Task: estimate the GGA-PBE result for PbGeSeTe [R3m].
Answer: atomic volume 30 Å³/atom

Q: What does SevenNet-0 (machine-learned potential) give for AgNaS [Pnma] (external pressure of 4 GPa)?
A: The atomic volume is 18 Å³/atom.

Task: estimate the LDA result for SnTiSe₄ [P-3m1].
Answer: atomic volume 23 Å³/atom

Q: What does SevenNet-l3i5 (machine-learned potential) give for Ru₂CaSrO₆ [Imm2] (uniaxially strained by -1% along [100])?
A: The atomic volume is 12 Å³/atom.

Q: What does PET-OMat-S (machine-learned potential) give for Zr₂Hf₃C₅ [C2/m]?
A: The atomic volume is 13 Å³/atom.

Task: estimate the TPSS result for PdPtTi₂Si₄ [Pm] (under biaxial strain of -3.6% in the (100) plane).
Answer: atomic volume 15 Å³/atom

Q: What does r²SCAN give for Hf2Ti3N5 [C2/m] (+0.75% uniaxial strain along [001])?
A: The atomic volume is 10 Å³/atom.

Experiment gives NiSrK2N6O12 (Fm-3) at ambient pressure a volume of 13.18 Å³/atom (diffraction).
Task: estimate the GGA-PBEsol result for NiSrK₂N₆O₁₂ [Fm-3] (external pressure of 4.5 GPa).
Answer: atomic volume 12 Å³/atom

Q: What does LDA give for Ag3P [Pmm2]?
A: The atomic volume is 16 Å³/atom.

Q: What does r²SCAN+rVV10 give for Ga2ScBN4 [P3m1]?
A: The atomic volume is 10 Å³/atom.

Q: What does GGA-PBEsol give for BaPbHf2O6 [Amm2]?
A: The atomic volume is 14 Å³/atom.

Task: estimate the GGA-PBEsol result for AlInN₂ [P3m1] (under biaxial strain of +1% in the (0001) plane).
Answer: atomic volume 13 Å³/atom

Q: What does revPBE give for Sn₆CuAu₂Pd₃ [P-3m1]?
A: The atomic volume is 22 Å³/atom.

Task: estimate the GGA-PBE result for Cs4GaNbBr12 [R-3m] (+0.5% uniaxial strain along [1-100]).
Answer: atomic volume 39 Å³/atom

Q: What does SevenNet-l3i5 (machine-learned potential) give for AgInSnO4 [Pmc21]?
A: The atomic volume is 14 Å³/atom.

Task: estimate the SevenNet-0 (machine-learned potential) result for Co₂MoTi₃ [Fmm2] (uniaxially strained by +1% along [100]).
Answer: atomic volume 14 Å³/atom

Q: What does GGA-PBEsol give for InSc₅N₆ [C2/m]?
A: The atomic volume is 11 Å³/atom.

Task: estimate the PET-OMAD-S (machine-learned potential) result for In2Ga4NSb5 [P3m1].
Answer: atomic volume 28 Å³/atom

Q: What does GGA-PBE give for Pt2Al3 [P-3m1] (at 8 GPa)?
A: The atomic volume is 16 Å³/atom.

Q: What does PET-MAD-S 1.6 (machine-learned potential) give for Y₂PCl₃ [P4/mmm] (under biaxial strain of -1.5% in the (100) plane)?
A: The atomic volume is 26 Å³/atom.

Q: What does GGA-PBEsol give for RuCdAs₂ [R3m]?
A: The atomic volume is 23 Å³/atom.

Experiment gives unstrained SnCu3 (Pmmn) a volume of 14.05 Å³/atom (diffraction).
Task: estimate the MACE-MPA-0 (machine-learned potential) result for SnCu₃ [Pmmn] (under biaxial strain of -0.8% in the (001) plane).
Answer: atomic volume 14 Å³/atom

Q: What does PBE+D3(BJ) give for W3MoTe8 [Pm]?
A: The atomic volume is 25 Å³/atom.

Q: What does GGA-PBEsol give for TiHfSiGeO₈ [Imm2]?
A: The atomic volume is 10 Å³/atom.

Q: What does PBE+D3(BJ) give for V₂S₃Te [P3m1]?
A: The atomic volume is 18 Å³/atom.

Q: What does r²SCAN give for Zr₂HfO₆ [Immm]?
A: The atomic volume is 11 Å³/atom.

Task: estimate the MACE-MPA-0 (machine-learned potential) result for TiZrZn₂O₆ [R-3] (0% unlike-species pairs, R-3 ordering).
Answer: atomic volume 11 Å³/atom

Q: What does PET-MAD-S 1.6 (machine-learned potential) give for Y2GaScP4 [P3m1] (at 3 GPa)?
A: The atomic volume is 25 Å³/atom.

Q: What does SevenNet-l3i5 (machine-learned potential) give for Hf2MnCo [I4mm]?
A: The atomic volume is 16 Å³/atom.

Q: What does SevenNet-l3i5 (machine-learned potential) give for AlGaIn₂S₅O [Cm]?
A: The atomic volume is 20 Å³/atom.

In the lab, GaCuSe2 (I-42d) shows a volume of 21.76 Å³/atom (293 K, diffraction).
Q: What does GGA-PBEsol give for GaCuSe₂ [P3m1]?
A: The atomic volume is 22 Å³/atom.

Task: estimate the SevenNet-0 (machine-learned potential) result for HfNbTi2O8 [Cmm2].
Answer: atomic volume 12 Å³/atom